{"compound": "LiCo2Si", "space_group": "Fm-3m, no. 225", "system": "using the MnCo2Si cell parameters", "method": "MACE-MPA-0 (machine-learned potential)", "remark": "without LO-TO splitting", "highest-frequency Γ mode without LO–TO splitting [cm-1]": 397}
{"compound": "CoGe2", "space_group": "Pnnm, no. 58", "system": "using the IrGe2 cell parameters", "method": "HSE06", "remark": "without LO-TO splitting", "highest-frequency Γ mode without LO–TO splitting [cm-1]": 313}
{"compound": "InGaAlVAs4", "space_group": "Pm, no. 6", "system": "uniaxial strain ε = +2.4% along [100]", "method": "PBEsol", "remark": "without LO-TO splitting", "highest-frequency Γ mode without LO–TO splitting [cm-1]": 339}
{"compound": "Ti3Rh", "space_group": "Fm-3m, no. 225", "method": "PBEsol", "remark": "not the ground state; without LO-TO splitting", "highest-frequency Γ mode without LO–TO splitting [cm-1]": 217}
{"compound": "GeFBr", "space_group": "C2/m", "method": "r2SCAN+rVV10", "remark": "without LO-TO splitting", "highest-frequency Γ mode without LO–TO splitting [cm-1]": 506}
{"compound": "Al2In2N2PAs", "space_group": "Pmm2, no. 25", "system": "+2% isotropic strain within the (100) plane", "method": "HISS", "remark": "without LO-TO splitting", "highest-frequency Γ mode without LO–TO splitting [cm-1]": 540}
{"compound": "Cu2B2Te3S", "space_group": "C2", "method": "PET-OMat-S (machine-learned potential)", "remark": "without LO-TO splitting", "highest-frequency Γ mode without LO–TO splitting [cm-1]": 568}
{"compound": "Al4InP3Se3", "space_group": "Pmm2, no. 25", "system": "using the Al4GaP3Se3 cell parameters", "method": "PBEsol", "remark": "without LO-TO splitting", "highest-frequency Γ mode without LO–TO splitting [cm-1]": 472}
{"compound": "TiNbAu", "space_group": "P4/nmm, no. 129", "method": "SevenNet-l3i5 (machine-learned potential)", "remark": "without LO-TO splitting", "highest-frequency Γ mode without LO–TO splitting [cm-1]": 210}
{"compound": "anhydrite (CaSO4)", "space_group": "Cmcm, no. 63", "system": "uniaxial strain ε = -1.6% along [100]", "method": "PBEsol", "remark": "without LO-TO splitting", "highest-frequency Γ mode without LO–TO splitting [cm-1]": 1130, "experiment": "unstrained CaSO4 (Cmcm): highest zone-centre phonon 1160 cm⁻¹ (Raman)"}
{"compound": "Mg4La2AlInO2", "space_group": "I4/mmm, no. 139", "method": "MACE-MPA-0 (machine-learned potential)", "remark": "without LO-TO splitting", "highest-frequency Γ mode without LO–TO splitting [cm-1]": 331}
{"compound": "SrPbS2", "space_group": "R-3m, no. 166", "method": "LDA", "remark": "without LO-TO splitting", "highest-frequency Γ mode without LO–TO splitting [cm-1]": 249}
{"compound": "Rb2BaMgSb2", "space_group": "P-4m2", "method": "PBEsol", "remark": "without LO-TO splitting", "highest-frequency Γ mode without LO–TO splitting [cm-1]": 167}
{"compound": "CsBr3", "space_group": "P-1, no. 2", "method": "HSE06", "remark": "without LO-TO splitting", "highest-frequency Γ mode without LO–TO splitting [cm-1]": 169}
{"compound": "Li2In2Se3Te", "space_group": "C2, no. 5", "system": "using the Li2Ga2Se3Te cell parameters", "method": "PBEsol", "remark": "without LO-TO splitting", "highest-frequency Γ mode without LO–TO splitting [cm-1]": 430}
{"compound": "kotulskite (PdTe)", "system": "uniaxial strain ε = -1.2% along [1-100]", "method": "PET-OMat-S (machine-learned potential)", "remark": "without LO-TO splitting", "highest-frequency Γ mode without LO–TO splitting [cm-1]": 165}
{"compound": "AgHg2GaSe3S", "space_group": "Cm, no. 8", "method": "r2SCAN", "remark": "without LO-TO splitting", "highest-frequency Γ mode without LO–TO splitting [cm-1]": 316}
{"compound": "C54 TiGe2", "system": "under uniaxial strain of -1.5% in the [001] direction, other dimensions fixed", "method": "LDA", "remark": "without LO-TO splitting", "highest-frequency Γ mode without LO–TO splitting [cm-1]": 344}
{"compound": "VPd3", "space_group": "Pm-3m, no. 221", "method": "r2SCAN", "remark": "without LO-TO splitting", "highest-frequency Γ mode without LO–TO splitting [cm-1]": 216}
{"compound": "Sc2Co3Pt", "space_group": "R-3m, no. 166", "method": "HSE06", "remark": "without LO-TO splitting", "highest-frequency Γ mode without LO–TO splitting [cm-1]": 334}
{"compound": "AuAlTe2", "space_group": "R-3m, no. 166", "method": "PET-OMat-S+D3(BJ) (machine-learned potential)", "remark": "without LO-TO splitting", "highest-frequency Γ mode without LO–TO splitting [cm-1]": 319}
{"compound": "HfSiCSn", "space_group": "P3m1, no. 156", "system": "using the GeSiCSn cell parameters", "method": "PBEsol", "remark": "without LO-TO splitting", "highest-frequency Γ mode without LO–TO splitting [cm-1]": 614}
{"compound": "GaAl3P3Sb", "space_group": "Cm, no. 8", "method": "HSE06", "remark": "without LO-TO splitting", "highest-frequency Γ mode without LO–TO splitting [cm-1]": 428}
{"compound": "LuNbO4", "space_group": "C2/m, no. 12", "method": "PBEsol", "remark": "without LO-TO splitting", "highest-frequency Γ mode without LO–TO splitting [cm-1]": 847}
{"compound": "TiNiRu5", "space_group": "P4/mmm", "method": "PET-OMat-S (machine-learned potential)", "remark": "without LO-TO splitting", "highest-frequency Γ mode without LO–TO splitting [cm-1]": 286}
{"compound": "NiAs-type TiSe", "system": "+2% isotropic strain within the (11-20) plane", "method": "r2SCAN", "remark": "without LO-TO splitting", "highest-frequency Γ mode without LO–TO splitting [cm-1]": 251}
{"compound": "trirutile MgTa2O6", "system": "uniaxial strain ε = +1.6% along [110]", "method": "r2SCAN", "remark": "without LO-TO splitting", "highest-frequency Γ mode without LO–TO splitting [cm-1]": 880}
{"compound": "MgHgPb2As3P", "space_group": "P1, no. 1", "system": "using the MgHgSn2As3P cell parameters", "method": "r2SCAN", "remark": "without LO-TO splitting", "highest-frequency Γ mode without LO–TO splitting [cm-1]": 369}
{"compound": "RbCdSbBr3Cl3", "space_group": "P1, no. 1", "system": "uniaxial strain ε = +1.6% along [100]", "method": "PBEsol", "remark": "without LO-TO splitting", "highest-frequency Γ mode without LO–TO splitting [cm-1]": 224}
{"compound": "GeS2", "space_group": "Ibam, no. 72", "system": "using the SiS2 cell parameters", "method": "HSE06+D3", "remark": "without LO-TO splitting", "highest-frequency Γ mode without LO–TO splitting [cm-1]": 482}
{"compound": "Au3NbSeTe3", "space_group": "R3m, no. 160", "method": "r2SCAN", "remark": "without LO-TO splitting", "highest-frequency Γ mode without LO–TO splitting [cm-1]": 271}
{"compound": "CsInTe2", "space_group": "I-4m2, no. 119", "method": "r2SCAN", "remark": "without LO-TO splitting", "highest-frequency Γ mode without LO–TO splitting [cm-1]": 181}